Computed values

crystal	space group	functional	remark	formation enthalpy [eV/atom]	expt.
TiAl3-type Pd3Ta	-	r2SCANh	-	-0.5	formation enthalpy -144.4 kJ/mol, or -0.3742 eV/atom (direct synthesis calorimetry at 1473 K)
perovskite potassium tantalate	-	r2SCAN+D4	-	-3.0	formation enthalpy -1408 kJ/mol, or -2.919 eV/atom (perovskite, powder, calorimetry)
tin selenohypodiphosphate	P2_1/c, monoclinic	LAK	it relaxed far from the starting structure	-0.3	-
MnP-type PdGe	Pnma	PBE0	-	-0.6	-
rocksalt calcium oxide	Fm-3m, cubic	r2SCAN	-	-3.2	formation enthalpy -152 kcal/mol (NaCl structure)
MgCu2-type Al2Lu	-	RPBE	-	-0.5	-
half-Heusler NiYSb	-	RPBE	-	-0.9	-
chromium(II) orthosilicate	Fddd, orthorhombic	BLYP	-	-2.1	-
rocksalt rubidium fluoride	Fm-3m, cubic	rev-vdW-DF2	-	-2.8	formation enthalpy -133.2 kcal/mol (298 K)
AlB2-type manganese diboride	P6/mmm, hexagonal	vdW-DF3-opt2	-	-0.3	formation enthalpy -94.2 kJ/mol (298 K)
RhPb	P6/mmm	rev-vdW-DF2	-	0.0	formation enthalpy -33 kJ/mol, or -0.171 eV/atom (high-temperature direct synthesis calorimetry)
Rb3Sb2Br9	P-3m1, trigonal	r2SCAN+rVV10	-	-1.3	-
NaSmP2S6	P21/c	r2SCAN+rVV10	-	-1.1	-
YIG	Ia-3d, cubic	HSE06	-	-2.5	formation enthalpy -4980 kJ/mol (cubic garnet, powder, 298 K, oxide melt drop solution calorimetry)
spodumene (AlLiSi2O6)	-	vdW-DF3-opt2	-	-3.0	formation enthalpy -3055 kJ/mol (α-spodumene)
marcasite-type FeSe2	Pnnm	BEEF-vdW	-	-0.3	formation enthalpy -108.7 kJ/mol (powder, 298.15 K, assessed thermochemical data)
dimorphite (tetraarsenic trisulfide)	Pnma, orthorhombic	PBE0	it relaxed far from the starting structure	-0.1	-
bismuth tellurochloride	P6_3mc, hexagonal	BEEF-vdW	-	-0.7	formation enthalpy -165.2 kJ/mol (298 K, from decomposition vapour pressure data)
nickel orthosilicate	Fd-3m, cubic	HSE06	-	-2.1	formation enthalpy -1390 kJ/mol (powder, 298.15 K)
α-InCl	P213	r2SCANh	-	-1.0	formation enthalpy -186.3 kJ/mol (298 K)
double perovskite EuBa2SbO6	-	r2SCAN+rVV10, corrected for spin-orbit coupling	-	-2.8	-
beta-selenium tetrachloride	-	revPBE	it relaxed far from the starting structure	-0.3	formation enthalpy -45 kcal/mol (298 K)
In3Gd	Pm-3m, cubic	PBE	-	-0.4	-
CASN	Cc, monoclinic	HSEsol	-	-1.5	-
SnGa4Se7	Pc, monoclinic	PBEsol	-	-0.5	-
AgZr2	I4/mmm, tetragonal	revTPSS	-	-0.1	-
La10OSe14	I41/acd	r2SCAN+D4	-	-2.5	-
GaGd4SbS9	Aea2, orthorhombic	rVV10	-	-1.6	-
orthoferrite YFeO3	-	r2SCAN+rVV10	-	-2.9	-
monazite-type strontium chromate	-	revPBE	-	-2.3	formation enthalpy -1435 kJ/mol (monoclinic)
C15b Ni5Zr	-	r2SCAN	-	-0.3	formation enthalpy -209.9 kJ/mol (powder, calorimetry)
Co2Na7O6	C2/c, monoclinic	LDA	-	-1.4	-